Nb4VSn2 (R-3m) / SevenNet-0 (machine-learned potential) / C44 21.18 GPa / Poisson's ratio (Voigt–Reuss–Hill average) 0.414 / v_L (polycrystal) 4.553 km s⁻¹ / transverse elastic wave velocity in the polycrystal 1.747 km s⁻¹ / Θ_D (elastic) 222.2 K
MgCaSb2 (Pmmn) / GGA-PBEsol / C44 20.36 GPa / Poisson's ratio (Voigt–Reuss–Hill average) 0.231 / v_L (polycrystal) 3.979 km s⁻¹ / transverse elastic wave velocity in the polycrystal 2.354 km s⁻¹ / Θ_D (elastic) 260.0 K
CuRb2Cs3Sb2 (R-3m) / GGA-PBEsol / C44 4.43 GPa / Poisson's ratio (Voigt–Reuss–Hill average) 0.302 / v_L (polycrystal) 2.327 km s⁻¹ / transverse elastic wave velocity in the polycrystal 1.240 km s⁻¹ / Θ_D (elastic) 120.2 K
AgMgSr6 (I4/mmm) / MACE-MPA-0 (machine-learned potential) / C44 11.37 GPa / Poisson's ratio (Voigt–Reuss–Hill average) 0.265 / v_L (polycrystal) 2.927 km s⁻¹ / transverse elastic wave velocity in the polycrystal 1.655 km s⁻¹ / Θ_D (elastic) 154.7 K
Pb2CdSn2S5 (R-3m) / GGA-PBEsol / C44 33.30 GPa / Poisson's ratio (Voigt–Reuss–Hill average) 0.320 / v_L (polycrystal) 3.918 km s⁻¹ / transverse elastic wave velocity in the polycrystal 2.015 km s⁻¹ / Θ_D (elastic) 234.0 K
Zn8Cr (I4/mmm) / SevenNet-0 (machine-learned potential) / C44 0.65 GPa / maximum zone-centre vibrational frequency of the computational cell 154.3 cm-1 / Poisson's ratio (Voigt–Reuss–Hill average) 0.480
Zn6Se5Te (P31m) / PET-OMAD-S (machine-learned potential) / C44 22.33 GPa / Poisson's ratio (Voigt–Reuss–Hill average) 0.305 / v_L (polycrystal) 4.168 km s⁻¹ / transverse elastic wave velocity in the polycrystal 2.205 km s⁻¹ / Θ_D (elastic) 257.1 K
SnGeSeTe (R3m) / SevenNet-l3i5 (machine-learned potential) / C44 15.27 GPa / Poisson's ratio (Voigt–Reuss–Hill average) 0.310 / v_L (polycrystal) 3.029 km s⁻¹ / transverse elastic wave velocity in the polycrystal 1.589 km s⁻¹ / Θ_D (elastic) 173.0 K
CuPtZr4 (I422) / PET-MAD-S 1.6 (machine-learned potential) / C44 41.01 GPa / Poisson's ratio (Voigt–Reuss–Hill average) 0.385 / v_L (polycrystal) 4.050 km s⁻¹ / transverse elastic wave velocity in the polycrystal 1.754 km s⁻¹ / Θ_D (elastic) 218.1 K
AlGaFe3 (R-3m) / GGA-PBEsol / C44 18.01 GPa / largest local magnetic moment (spin contribution) 1.856 Bohr magnetons
ZnSrCl4 (I41/a) / GGA-PBEsol / C44 13.84 GPa / Poisson's ratio (Voigt–Reuss–Hill average) 0.328 / v_L (polycrystal) 4.148 km s⁻¹ / transverse elastic wave velocity in the polycrystal 2.099 km s⁻¹ / Θ_D (elastic) 240.7 K
CrNaSe2 (R3m) / SevenNet-0 (machine-learned potential) / C44 16.67 GPa / Poisson's ratio (Voigt–Reuss–Hill average) 0.302 / v_L (polycrystal) 4.080 km s⁻¹ / transverse elastic wave velocity in the polycrystal 2.172 km s⁻¹ / Θ_D (elastic) 261.1 K
Bi2InPd6 (P-62m) / MACE-MPA-0 (machine-learned potential) / C44 26.89 GPa / Poisson's ratio (Voigt–Reuss–Hill average) 0.396 / v_L (polycrystal) 3.510 km s⁻¹ / transverse elastic wave velocity in the polycrystal 1.457 km s⁻¹ / Θ_D (elastic) 185.8 K
Ni8Ti (I4/mmm) / SevenNet-0 (machine-learned potential) / C44 101.3 GPa / Poisson's ratio (Voigt–Reuss–Hill average) 0.335 / v_L (polycrystal) 5.902 km s⁻¹ / transverse elastic wave velocity in the polycrystal 2.943 km s⁻¹ / Θ_D (elastic) 441.5 K
η-Ti3N2 / PET-MAD-S 1.6 (machine-learned potential) / C44 83.42 GPa / Poisson's ratio (Voigt–Reuss–Hill average) 0.274 / v_L (polycrystal) 8.122 km s⁻¹ / transverse elastic wave velocity in the polycrystal 4.532 km s⁻¹ / Θ_D (elastic) 671.0 K
Sr5AgZn4 (P4/mmm) / PET-OMAD-S (machine-learned potential) / C44 22.28 GPa / Poisson's ratio (Voigt–Reuss–Hill average) 0.222 / v_L (polycrystal) 3.417 km s⁻¹ / transverse elastic wave velocity in the polycrystal 2.043 km s⁻¹ / Θ_D (elastic) 221.7 K
AlInSe2 (I4/mcm) / MACE-MPA-0 (machine-learned potential) / C44 11.66 GPa / Poisson's ratio (Voigt–Reuss–Hill average) 0.227 / v_L (polycrystal) 3.216 km s⁻¹ / transverse elastic wave velocity in the polycrystal 1.911 km s⁻¹ / Θ_D (elastic) 207.6 K
ZnIrLa (P-6m2) / GGA-PBEsol / C44 28.13 GPa
Cu2PtMn (I4/mmm) / PET-OMat-S (machine-learned potential) / C44 84.21 GPa / Poisson's ratio (Voigt–Reuss–Hill average) 0.318 / v_L (polycrystal) 4.420 km s⁻¹ / transverse elastic wave velocity in the polycrystal 2.282 km s⁻¹ / Θ_D (elastic) 320.4 K
CuNiMg2 (Fm-3m) / GGA-PBEsol / C44 71.15 GPa / Poisson's ratio (Voigt–Reuss–Hill average) 0.308
Ca2Cs2PSb (P4mm) / GGA-PBEsol / C44 6.72 GPa / Poisson's ratio (Voigt–Reuss–Hill average) 0.268 / v_L (polycrystal) 3.073 km s⁻¹ / transverse elastic wave velocity in the polycrystal 1.731 km s⁻¹ / Θ_D (elastic) 171.0 K
Fe3LiC (Pm-3m) / GGA-PBEsol / C44 65.93 GPa / largest local magnetic moment (spin contribution) 1.748 Bohr magnetons / Poisson's ratio (Voigt–Reuss–Hill average) 0.302 / v_L (polycrystal) 7.273 km s⁻¹ / transverse elastic wave velocity in the polycrystal 3.870 km s⁻¹ / Θ_D (elastic) 589.7 K
LiK5Sb2 (R-3m) / r2SCAN meta-GGA / C44 1.78 GPa / Poisson's ratio (Voigt–Reuss–Hill average) 0.331
AlAuTe2 (I-42d) / r2SCAN meta-GGA / C44 27.98 GPa / Poisson's ratio (Voigt–Reuss–Hill average) 0.334 / v_L (polycrystal) 3.552 km s⁻¹ / transverse elastic wave velocity in the polycrystal 1.774 km s⁻¹ / Θ_D (elastic) 190.7 K
Co3PtNi2 (I41/amd) / EAM (force field) / C44 100.1 GPa / Poisson's ratio (Voigt–Reuss–Hill average) 0.350 / v_L (polycrystal) 4.801 km s⁻¹ / transverse elastic wave velocity in the polycrystal 2.303 km s⁻¹ / Θ_D (elastic) 342.3 K
Hf4CN3 (P4/mmm) / SevenNet-0 (machine-learned potential) / C44 83.20 GPa / Poisson's ratio (Voigt–Reuss–Hill average) 0.310 / v_L (polycrystal) 5.418 km s⁻¹ / transverse elastic wave velocity in the polycrystal 2.844 km s⁻¹ / Θ_D (elastic) 415.0 K
Cu4NiPd (P4/mmm) / EAM (force field) (remark: doubtful: it relaxed to a cell whose proportions differ from the given one's by over 8%) / C44 69.01 GPa / Poisson's ratio (Voigt–Reuss–Hill average) 0.350 / v_L (polycrystal) 4.492 km s⁻¹ / transverse elastic wave velocity in the polycrystal 2.156 km s⁻¹ / Θ_D (elastic) 312.6 K
CsKNa2Te2 (P-3m1) / MACE-MPA-0 (machine-learned potential) / C44 9.00 GPa / Poisson's ratio (Voigt–Reuss–Hill average) 0.216 / v_L (polycrystal) 2.775 km s⁻¹ / transverse elastic wave velocity in the polycrystal 1.669 km s⁻¹ / Θ_D (elastic) 163.2 K
rutile (TiO2) / r2SCAN meta-GGA / C44 129.0 GPa / Poisson's ratio (Voigt–Reuss–Hill average) 0.282; vs lab value: C44 124 GPa, Poisson's ratio 0.28 (rutile)
Pt5Nb4 (I4/mmm) / PET-OMat-S (machine-learned potential) / C44 104.5 GPa / maximum zone-centre vibrational frequency of the computational cell 247.6 cm-1 / Poisson's ratio (Voigt–Reuss–Hill average) 0.339 / v_L (polycrystal) 4.643 km s⁻¹ / transverse elastic wave velocity in the polycrystal 2.291 km s⁻¹ / Θ_D (elastic) 299.9 K
Mo3W5 (R32) / MACE-MPA-0 (machine-learned potential) / C44 99.61 GPa / Poisson's ratio (Voigt–Reuss–Hill average) 0.383 / v_L (polycrystal) 4.732 km s⁻¹ / transverse elastic wave velocity in the polycrystal 2.063 km s⁻¹ / Θ_D (elastic) 274.6 K
LaLi2KI6 (R3) / GGA-PBEsol / C44 5.47 GPa / maximum zone-centre vibrational frequency of the computational cell 219.5 cm-1 / Poisson's ratio (Voigt–Reuss–Hill average) 0.333 / v_L (polycrystal) 2.259 km s⁻¹ / transverse elastic wave velocity in the polycrystal 1.130 km s⁻¹ / Θ_D (elastic) 113.1 K